DFT-r2SCAN predicts that Nb1 O4 Ru1 (Cmmm, orthorhombic) (+2.4% biaxial strain in the (001) plane, other dimensions held) has a density of states within about 0.2 eV of the Fermi energy of 0.356 states/eV per atom, a degree of spin polarisation around E$_{F}$ of -69.54 % and a largest on-site spin moment of 1.009 μB. DFT-PBEsol predicts that manganese phosphide (MnP) (P6$_{3}$/mmc, hexagonal) has a density of states within about 0.2 eV of the Fermi energy of 0.830 states/eV per atom, a mean magnitude of the group velocity on the Fermi surface of 3.170 10⁵ m/s, a degree of spin polarisation around E$_{F}$ of -20.00 % and a largest on-site spin moment of 1.928 μB. Experiment gives MnP (Pnma) an ordered moment of 1.29 μB (for Mn). DFT-PBEsol predicts that PtSi (F-43m) has a density of states within about 0.2 eV of the Fermi energy of 0.403 states/eV per atom, a mean magnitude of the group velocity on the Fermi surface of 9.583 10⁵ m/s and a structural energy difference relative to the Pnma form of 374.8 meV/atom. DFT-PBEsol gives Ba1 Nb1 Sb2 (I4/mmm, tetragonal) (remark: doubtful) a density of states within about 0.2 eV of the Fermi energy of 0.569 states/eV per atom. DFT-PBEsol predicts that Al2 Co2 Cu3 (R3m, rhombohedral) (+0.5% biaxial strain in the (0001) plane) has a density of states within about 0.2 eV of the Fermi energy of 0.757 states/eV per atom, a degree of spin polarisation around E$_{F}$ of -49.36 %, a largest on-site spin moment of 1.623 μB, a total energy per atom referenced to zero strain of 0.531 meV/atom and a mean biaxial stress (tension positive) of 1.525 GPa. DFT-PBEsol predicts that tungsten phosphide (WP) (I4$_{1}$md, tetragonal) (+3% uniaxial strain along [100]) has a density of states within about 0.2 eV of the Fermi energy of 0.523 states/eV per atom, a mean magnitude of the group velocity on the Fermi surface of 4.889 10⁵ m/s, a total energy per atom referenced to zero strain of 11.14 meV/atom and a uniaxial stress (tension positive) of 8.344 GPa. DFT-PBEsol gives Cs2 I6 Ti1 W1 (P-3m1, trigonal) a density of states within about 0.2 eV of the Fermi energy of 0.445 states/eV per atom. DFT-PBEsol predicts that In1 N2 Y1 (P4/mmm, tetragonal) (-2% uniaxial strain along [110]) (remark: doubtful) has a density of states within about 0.2 eV of the Fermi energy of 0.032 states/eV per atom.